We ran r²SCAN on Se6SnTiZr (R3, no. 146) (remark: doubtful: it includes the strain energy of another functional's geometry) and found that its enthalpy of formation is -1.04 eV per atom.

We ran r²SCAN on Cu3SbS4 (P-43m) and found that its enthalpy of formation is -0.32 eV per atom. When Cu3SbS4 (I-42m) is measured, the formation enthalpy is -248 kJ/mol (powder, 298 K, EMF).